Calculations on ScTaPb2Ge2 (C2) with GGA-PBE yield an electronic density of states near the Fermi level (within about 0.4 eV) of 0.479 states/eV per atom.
With HSE, we obtain for Pb3S2Se (11-20) (No. 164) (8.4 Å film) a theoretical smallest direct gap of 1.886 eV.
With GGA-PBEsol, we obtain for orthorhombic PtSi (Pnma) a lattice constant a of 5.573 angstrom, a lattice parameter b of 3.609 angstrom, a c lattice constant of 5.923 angstrom, a calculated density of 12.44 g/cm^3, an average distance from each atom to its closest neighbor of 2.420 angstrom and a minimum nearest-neighbour distance of 2.420 angstrom. As measured, PtSi (Pnma) has a = 5.61, b = 3.6, c = 5.95 Å (powder, X-ray diffraction, on the paper's own axes) and a density of 12.394 g/cm³ (MnP type, X-ray density).
Calculations on InSc4N5 (100) (No. 12) (13.8 Å film) with r²SCAN yield a VBM depth below vacuum of 3.34 eV.
Calculations on TaAsO (No. 14) with MACE-MPA-0 (machine-learned potential) yield a formation energy from the elements of -1.35 eV per atom.
Calculations on a neutral vacancy on the zirconium sublattice (site 2 of 3) in AlZr6SiC4 (No. 187) (36-atom cell, from the pure elements) with PET-OMat-S (machine-learned potential) yield an E_form of 4.70 eV.
With GGA-PBEsol, we obtain for the (100) surface of BaSrHf2O6 (I-42m) (5.8 Å film) an electron affinity χ of 1.38 eV.
Calculations on the (110) surface of chalcopyrite CdGeAs2 (I-42d) (8.6 Å film) with r²SCAN yield an electron affinity χ of 4.41 eV.
Calculations on a neutral C-on-Cl antisite (site 1 of 2) in a sheet of Sc4COCl4 (20-atom cell, from the pure elements) with PET-OMat-S (machine-learned potential) yield an E_form of 5.05 eV.
Calculations on substitutional nitrogen on the oxygen site (site 4 of 4) in ZnSiO3 (No. 44) (16.7% N) with PBEsol0 yield a theoretical gap between the highest occupied and lowest unoccupied levels of 2.572 eV, a M_tot per cell of 1 Bohr magnetons and a maximum site-projected spin moment of 0.553 Bohr magnetons.
With GGA-PBE, we obtain for substitutional indium on the hafnium site in a sheet of TiHfS2Se2 (25% In) a height difference Δz between the highest and lowest atoms of 3.132 angstrom, a mean dopant-site bond length (CN = 6) of 2.712 angstrom and a per-atom area change ΔA/A0 of 0.146 %.
With GGA-PBE, we obtain for GeSi3 (No. 148) an average volume per atom of 19.3 Å^3/atom.
Calculations on PtNi (No. 166) with LDA yield an electronic density of states near the Fermi level (within about 0.2 eV) of 1.591 states/eV per atom, an avg. Fermi velocity vF of 3.194 10⁵ m/s, a spin polarization P close to the Fermi level of -61.51 % and a maximum site-projected spin moment of 0.736 Bohr magnetons. Measurements on Ni0.5Pt0.5 (alloy, Fm-3m) find an ordered moment of 0.28 μB (for Ni, magnetic diffuse neutron scattering).
With r²SCAN, we obtain for a neutral interstitial nitrogen atom in IrSi2 (No. 225) (48-atom cell, Si-rich) an E_form of 0.95 eV.
With PET-OMat-S (machine-learned potential), we obtain for the (10-11) surface of Mn4Cu (R-3m) (6.4 Å film) a specific surface energy of 2.38 J/m^2.
Calculations on ZnYNaN2 (100) (No. 107) (5.3 Å film) with GGA-PBE yield an average distance from each atom to its closest neighbor of 2.006 angstrom, a film thickness measured between the outermost atomic centers of 3.833 angstrom and a minimum nearest-neighbour distance of 1.802 angstrom.
With WC, we obtain for a neutral vacancy on the germanium sublattice in a sheet of GeSb2Te4 (28-atom cell) (remark: doubtful) a workfunction of 4.52 eV.
Calculations on Al2CuCo (No. 65) with EAM (force field) yield a bulk modulus B0 of 84 GPa.
Calculations on a neutral vacancy on the oxygen sublattice (site 2 of 2) in ZrHfGe2O8 (No. 82) (24-atom cell, from the pure elements) with GGA-PBEsol (remark: doubtful: it includes the strain energy of another functional's geometry) yield an E_form of 3.88 eV.
Calculations on substitutional antimony on the tellurium site (next to 3 Mo) in VMoTe4 (No. 187) (6.25% Sb) with rev-vdW-DF2 yield an electronic density of states near the Fermi level (within about 0.4 eV) of 0.504 states/eV per atom, a spin polarization P close to the Fermi level of -16.67 %, a M_tot per cell of 3.304 Bohr magnetons and a maximum site-projected spin moment of 0.832 Bohr magnetons.
With GGA-PBE, we obtain for Al2Ga3P3As2 (100) (No. 44) (7.8 Å film) a theoretical energy band gap of 1.14 eV.
Calculations on Ta substituting for Nb (site 1 of 2) in Nb2WMoS8 (P3m1) (12.5% Ta) with PBE+D3(BJ) yield a lattice constant a of 3.224 angstrom, a c lattice constant of 23.96 angstrom, a mean dopant-site bond length (CN = 6) of 2.447 angstrom and a per-atom volume change ΔV/V0 of 0.029 %.
With GGA-PBEsol, we obtain for thiospinel FeCr4CuS8 (remark: not the ground state) an electronic density of states near the Fermi level (within about 0.4 eV) of 0.582 states/eV per atom, a spin polarization P close to the Fermi level of 5.77 % and a maximum site-projected spin moment of 2.743 Bohr magnetons. In experiments on FeCr4CuS8 (F-43m), the ordered moment is 3.06 μB (powder, for Fe, neutron diffraction).
Calculations on Ni2GeSi (010) (No. 31) (5.4 Å film) with LDA (remark: doubtful: it includes the strain energy of another functional's geometry) yield a specific surface energy of 2.10 J/m^2.
Calculations on Ge2Sb4SeTe7 (No. 8) with rVV10 yield an average volume per atom of 32.1 Å^3/atom.
With GGA-PBEsol, we obtain for AlGa7Sb3As5 (No. 6) a formation energy from the elements of -0.23 eV per atom.
With GGA-PBE, we obtain for zinc-blende SiGe (No. 216) (remark: doubtful) a mixing enthalpy (reference states: Si and Ge, both in space group Fd-3m) of 24.55 meV per atom.
With GGA-PBE, we obtain for rock-salt TiN (001) (16.8 Å film) a theoretical energy band gap of 0.00 eV. Measurements on bulk TiN (rock-salt (B1), Fm-3m) find a band gap of 0 eV (a metal, no gap).
With GGA-PBEsol, we obtain for CeFeSi (P4/nmm) a maximum site-projected spin moment of 0.116 Bohr magnetons.
Calculations on a neutral tin-on-hafnium antisite in SnHfS4 (No. 164) (24-atom cell, from the pure elements) with GGA-PBE (remark: doubtful: it includes the strain energy of another functional's geometry) yield an E_form of 4.22 eV.
With r2SCAN+rVV10, we obtain for a neutral interstitial lithium atom in C (No. 166) (36-atom cell) a theoretical gap between the highest occupied and lowest unoccupied levels of 0.000 eV.
Calculations on w-BN (No. 186) with GGA-PBEsol yield an average volume per atom of 5.9 Å^3/atom. As measured, BN (F-43m) has a volume of 5.91 Å³/atom (diffraction).